Computed values

Calculations on B substituting for O (site 2 of 3) in WAlO4 in C2/m (1 in 24) with DFT-HSE06 yield a lattice constant a of 9.172 angstrom, a unit-cell parameter b of 5.793 angstrom, a c-axis length of 4.558 angstrom, a ⟨d⟩ from the doped site to its 3 NNs of 2.044 angstrom and a change in average atomic volume of 2.411 %.
Calculations on Sr substituting for K in K4AuCuAs2 in C2/m (1 in 16) with DFT-r2SCAN yield a lattice constant a of 7.654 angstrom, a unit-cell parameter b of 9.929 angstrom, a c-axis length of 5.942 angstrom, a ⟨d⟩ from the doped site to its 15 NNs of 3.663 angstrom and a change in average atomic volume of -0.761 %.
Calculations on Cd$_{2}$HgTe$_{3}$ in Cm with DFT-r2SCAN yield a lattice constant a of 17.19 angstrom, a unit-cell parameter b of 4.636 angstrom and a c-axis length of 11.06 angstrom.
Calculations on Ru substituting for Ir (RuIr) in CoIrSi$_{2}$Sr$_{2}$ in P-4m2 (1 in 4) with DFT-r2SCAN yield a lattice constant a of 4.016 angstrom, a c-axis length of 8.908 angstrom, a ⟨d⟩ from the doped site to its 4 NNs of 2.307 angstrom and a change in average atomic volume of 0.259 %.
Calculations on Zr3MoAl2N2 in P3m1 with DFT-r2SCAN yield a lattice constant a of 3.195 angstrom, a c-axis length of 14.05 angstrom, a density ρ of 6.039 g/cm³, a mean NN distance of 2.379 angstrom and a minimum atomic pair distance r$_{min}$ of 2.140 angstrom.
Calculations on Ca2RhNi3Sb4 in C222 with DFT-r2SCAN (remark: doubtful: the k-mesh, or the interpolation on it, may be too coarse) yield a lattice constant a of 6.270 angstrom and a unit-cell parameter b of 6.334 angstrom.
With DFT-r2SCAN, we obtain for Ba substituting for K (Ba$_{\mathrm{K}}$) in potassium trivanadate (KV$_{3}$O$_{8}$) in P2$_{1}$/m (1 in 4) a lattice constant a of 4.984 angstrom, a unit-cell parameter b of 8.380 angstrom, a c-axis length of 7.614 angstrom, a ⟨d⟩ from the doped site to its 6 NNs of 2.839 angstrom and a change in average atomic volume of -1.627 %.
With DFT-r2SCAN, we obtain for K substituting for Ba (KBa) (8-fold site) in Ba$_{4}$IrO$_{6}$ in R-3c (1 in 16) a lattice constant a of 10.25 angstrom, a c-axis length of 12.64 angstrom, a ⟨d⟩ from the doped site to its 8 NNs of 2.875 angstrom and a change in average atomic volume of 0.186 %.
Calculations on Nb5Ir4Pd in P4/mmm with DFT-r2SCAN yield a lattice constant a of 2.848 angstrom, a c-axis length of 19.62 angstrom, a density ρ of 13.98 g/cm³, a mean NN distance of 2.792 angstrom and a minimum atomic pair distance r$_{min}$ of 2.770 angstrom.
Calculations on In substituting for Ge (InGe) in post-perovskite magnesium metagermanate (25% In) with DFT-r2SCAN yield a lattice constant a of 2.917 angstrom, a unit-cell parameter b of 9.644 angstrom, a c-axis length of 7.091 angstrom, a ⟨d⟩ from the doped site to its 6 NNs of 2.138 angstrom and a change in average atomic volume of 9.442 %.
Calculations on B$_{4}$WY in Pbam with DFT-r2SCAN yield a lattice constant a of 6.032 angstrom, a unit-cell parameter b of 11.65 angstrom, a c-axis length of 3.621 angstrom, a density ρ of 8.249 g/cm³, a mean NN distance of 2.029 angstrom and a minimum atomic pair distance r$_{min}$ of 1.758 angstrom. In the lab, B4WY (Pbam) shows a = 6.037, b = 11.66, c = 3.598 Å (diffraction, on the paper's own axes).
With DFT-r2SCAN, we obtain for Ga$_{3}$La$_{4}$Ni in Pmm2 a lattice constant a of 4.320 angstrom, a unit-cell parameter b of 4.598 angstrom and a c-axis length of 10.66 angstrom.